Formula, Symmetry, Theory, Bulk modulus B [GPa], measured
Hf3Zr2TiC4N2, Pmma, PBEsol, 254, -
TaMo₅HTe₈, #2, r2SCAN, 37, -
NiGe₆₄, #166, r2SCAN, 71, -
dithallium selenide, #194, r2SCAN+rVV10, 22, -
Y₃Ge₄, #63, r2SCAN+rVV10, 83, -
LiMn₂Si₂Te₆, #149, r2SCAN, 41, -
Cs₁₂Pd₅C₁₀, #148, r2SCAN, 32, -
vanadium(II) phosphate, #14, r2SCAN+U, 97, -
samarium(III) oxyiodide, #129, r2SCAN, 26, -
CaNi₂As₂, #139, r2SCAN, 93, -
Mo₂Pd, #11, PBEsol, 259, -
Mn₄CrO₈, #12, r2SCAN+U, 102, -
NiCr2O4, Imma, r2SCAN+U, 192, "NiCr2O4 (I41/amd): bulk modulus = 183 GPa (powder, 300 K, synchrotron XRD in helium-loaded diamond-anvil cell)"
LiCuMg₂Te₃, #63, r2SCAN, 26, -
Ti₁₉N₂₀, #87, r2SCAN, 284, -
NbAsO₄, #62, r2SCAN+D4, 61, -
La₂Rh₂In, #127, r2SCAN, 85, -
Cs2BeSiTe4, C2, r2SCAN+rVV10, 14, -
gallium monoarsenide, #136, r2SCAN, 64, "GaAs (F-43m): bulk modulus = 75.4 GPa (298 K, adiabatic)"
CsK₂Pd₄Sn₂, #42, PBEsol, 16, -
Zr₂CdN, #194, PBEsol, 132, -
AlTe₃, #164, r2SCAN+D4, 27, -
GeTeSe, #24, r2SCAN+rVV10, 21, -
Ba₂Pt(OH)₂S₂, #12, r2SCAN, 43, -